orthorhombic thulium gallium germanide (Tm₃Ga₂Ge₃) (Cmcm) was studied in a learned potential, quasi-harmonic to first order, on a structure that the potential relaxed and DFT didn't, where its axial thermal expansivity (1/c)(dc/dT) at 300 K from an ML potential equals 13.3 10⁻⁶/K.

Within r²SCAN+rVV10, Na5In2S2 (Cmcm) is found to have a solar absorption efficiency of a flat surface of 49 %, a LSPR quality factor −ε′/ε″ (λ = 633 nm) of 0.49, a spectral reflectance at 633 nm of 56 %, a daylight transmittance at a film thickness of 10 nm of 60 %, a reflectance contrast between polarisations at 633 nm of 41 points and an ωp,mid/ωp,max (principal values) of 0.95.

Within r2SCAN meta-GGA, rhombohedral potassium cyanate (R3m) is found to have a maximum phonon frequency ω_max at the Gamma point (no NAC) of 2231 cm-1, a frequency of the most intense Raman mode in the 120–400 cm⁻¹ range of 167 cm-1, a scattering efficiency S of the strongest band at Raman shifts from 120 to 400 cm⁻¹ of 26.5 10⁻⁹ per cm and steradian, a combined scattering efficiency of all Raman peaks from 120 to 400 cm⁻¹ (longitudinal optical phonons omitted) of 28.0 10⁻⁹ per cm and steradian and an integrated intensity of the strongest Raman peak between 120 and 400 cm⁻¹ relative to the whole spectrum of 10 %.

Within r2SCAN meta-GGA, Ti2AuIn (I4/mmm) is found to have a mean atomic volume of 17.9 Å³ per atom.

211 MAX phase chromium aluminum carbide was studied in a learned potential, Reuss's bound at 300 K, on a structure that the potential relaxed and DFT didn't, where its KR (300 K, MLIP) equals 168.9 GPa. When it is measured, the bulk modulus is 138 GPa (polycrystal, ultrasonic speeds of sound).

PrPdCd4 (Cmmm) was studied in r2SCAN meta-GGA, where its mean atomic volume equals 22.5 Å³ per atom.

NaIrH3 (Pm-3m) was studied in DFT (PBEsol), where its mean atomic volume equals 8.8 Å³ per atom.

rhombohedral strontium mercury titanium oxide (SrHgTi₂O₆) (R3) was studied in r²SCAN with independent particles and HSE06's gap, at 589 nm, where its refractive-index anisotropy Δn at 589 nm (when below the direct energy gap) equals 0.110 and its index of refraction at λ = 589 nm (if hν is below the direct bandgap) equals 2.51.

tetragonal cesium calcium hafnium oxide (Cs₂CaHfO₄) (I4̄) was studied in HSE06 hybrid DFT, where its calculated minimum vertical gap between the valence and conduction bands equals 4.84 eV.

CsCuTeO3 (C2/m) was studied in HSE06 hybrid DFT, where its calculated band-gap energy equals 3.62 eV.

Within r2SCAN meta-GGA, orthorhombic Ti₃O₄F₄ (Cmmm) is found to have a mean atomic volume of 13.1 Å³ per atom.

Within rev-vdW-DF2, orthorhombic scandium oxyiodide (Pmmn) is found to have a mass density of 4.52 g/cc and an energy relative to the most stable decomposition products of 21 meV atom⁻¹.

trigonal calcium scandium nitride (Ca₂ScN₂) (P3̄m1) was studied in DFT (PBEsol), where its mass density equals 2.92 g/cc and its DOS at the Fermi level equals 0.15 per eV per atom.

monoclinic Zn₂Se₄O₉ (C2) was studied in r²SCAN+rVV10, where its formation energy from the elements equals -0.99 eV atom⁻¹.

Within r2SCAN meta-GGA, orthorhombic Ca-Pd-In compound CaPdIn₄ (Cmcm) is found to have a formation energy from the elements of -0.53 eV atom⁻¹.

Within DD-r²SCANH with spin-orbit coupling, orthorhombic cesium copper oxide (CsCuO₂) (Immm) is found to have a calculated band-gap energy of 4.14 eV.